HSE06+D3 predicts that triclinic C10H14O4Pt in P-1, triclinic (under 4 GPa pressure) has a calculated electronic band gap of 3.35 eV.
B1WC predicts that tetragonal BeMn3Te4 in P-4m2, tetragonal has a maximum atom-resolved spin moment of 4.393 Bohr magnetons.
PET-OMat-S (machine-learned potential) gives Sr3Mg2P4 in C2/m (+2% biaxial strain in the (100) plane) an atomic volume of 25.5 Å^3/atom.
BEEF-vdW predicts that L12 CoPt3 (uniaxial ε_[110] = +1.5%, ε⊥ = 0) (remark: doubtful) has a density of states N(E) averaged over approximately EF ± 0.2 eV of 1.396 states/eV per atom, a mean carrier speed at the Fermi energy of 3.024 10⁵ m/s, a near-EF spin polarization of -40.72 % and a strain energy of 3.197 meV per atom.
GGA-PBEsol predicts that monoclinic Mn3TeO8 in P2, monoclinic has a maximum atom-resolved spin moment of 2.894 Bohr magnetons.
r²SCAN gives rhombohedral Au2NiSn in R3m, rhombohedral a density of states N(E) averaged over approximately EF ± 0.2 eV of 0.520 states/eV per atom and a mean carrier speed at the Fermi energy of 6.496 10⁵ m/s.
PET-OMat-S (machine-learned potential) gives tetragonal Ba3CaS4 in P4/mmm, tetragonal a frequency of the lowest Γ-point optical mode (negative values denote imaginary frequencies) of -32.61 cm-1.
GGA-PBEsol predicts that orthorhombic Hf3Cr5 in Cmmm, orthorhombic (remark: doubtful) has a magnetic moment per atom of 0.60 Bohr magnetons per atom.
HSE predicts that 1:2 ordered perovskite barium nickel niobate (uniaxial ε_[11-20] = -2.25%, ε⊥ = 0) has a calculated electronic band gap of 4.18 eV.
r²SCAN predicts that trigonal Ti2RhCu3Al2 in P3m1, trigonal has an atomic volume of 14.3 Å^3/atom.
DFT-LDA predicts that GeSi13 in Cm (at 1 GPa) has a calculated direct band gap of 0.652 eV.
r²SCAN predicts that alpha-quartz silica in P3_221, trigonal has an atomic volume of 12.6 Å^3/atom. Experiment gives it a volume of 12.56 Å³/atom (diffraction).
r²SCAN predicts that BaTeBr in Immm has an atomic volume of 40.1 Å^3/atom.
GGA-PBEsol predicts that rhombohedral YGaCO in R-3m, rhombohedral (cell parameters taken from YAlCO) has a B0 of 170 GPa.
vdW-DF3-opt1 gives tetragonal ScNi2Ga7 in I4/mmm, tetragonal (cell parameters taken from ScPt2Ga7) a density of states N(E) averaged over approximately EF ± 0.2 eV of 0.313 states/eV per atom.
GGA-PBEsol predicts that rhombohedral Hf2CrMn3 in R-3m, rhombohedral has an atomic volume of 13.9 Å^3/atom.